We ran r2SCAN+U on MnO2 (space group I-4) and found that its energy of formation is -1.42 eV per atom. As measured, MnO2 (phase not stated) has a formation enthalpy of -520 kJ/mol (298 K). When RbPt2HgTl (space group I-4m2) is calculated with DFT-r2SCAN, the net moment is 0.00 μB per atom. We ran DFT-PBE on MoN (space group Pm-3m) and found that its shear modulus is 193 GPa and its Young's modulus is 481 GPa. When MoN (P63mc) is measured, the shear modulus is 190 GPa (ultrasonic sound velocities). When LuPS4 (space group P2_1/c) is calculated with r2SCAN+rVV10, the energy of formation is -1.17 eV per atom. When Ta4CoRu2Os (space group I4/mmm) is calculated with DFT-r2SCAN, the volume is 15.6 Å³ per atom. We ran DFT-r2SCAN on LaNiAs (space group P6_3/mmc) and found that its energy of formation is -1.18 eV per atom. We ran r2SCAN+rVV10 on Rb2LiScF6 (space group Fm-3m) and found that its density is 3.99 g/cm³, its energy above competing phases is -15 meV/atom and its cohesive energy is 4.93 eV/atom. We ran DFT-r2SCAN on BaSrZrO4 (space group C2/m) and found that its density is 5.57 g/cm³. When Sc2Pt5Be2Al (space group P4/mbm) is calculated with PBEsol, Reuss's bound at 300 K, the Reuss bulk modulus at 300 K by PBEsol is 183 GPa. When CsRuBr6 (space group R-3m) is calculated with DFT-r2SCAN, the magnetisation μ0M in r2SCAN is 0.00 T. When TlCoO3 (space group Pnma) is calculated with DFT-r2SCAN, the energy of formation is -0.97 eV per atom. We ran DFT-r2SCAN on RhPd4Zn5 (space group P4/m) (spin-unpolarized) and found that its shear modulus is 61 GPa and its Young's modulus is 164 GPa.